{"formula": "hexagonal zirconium monoxide", "xc": "r2SCAN+rVV10", "V/N [Å^3/atom]": 12.8, "experimental value": "ZrO (Fm-3m): volume 12.33 Å³/atom (diffraction)"}
{"formula": "LiTi2Ir3", "sg": "P-3m1", "xc": "r2SCAN", "V/N [Å^3/atom]": 13.9}
{"formula": "K2Dy4Cu4Se9", "sg": "C2/m", "xc": "r2SCAN", "V/N [Å^3/atom]": 23.8}
{"formula": "Sr8Hf7VN16", "sg": "C2/m", "xc": "PBEsol", "V/N [Å^3/atom]": 13.7}
{"formula": "La3GaSe6", "sg": "Cmc21", "xc": "HSEsol", "V/N [Å^3/atom]": 28.6}
{"formula": "Li15CuTa16O48", "sg": "P-1", "xc": "r2SCANh", "V/N [Å^3/atom]": 11.1}
{"formula": "Sb4Te3Se3", "sg": "Cm", "xc": "optB86b-vdW", "V/N [Å^3/atom]": 29.9}
{"formula": "CaMg2F6", "sg": "C2/m", "xc": "r2SCAN", "V/N [Å^3/atom]": 13.1}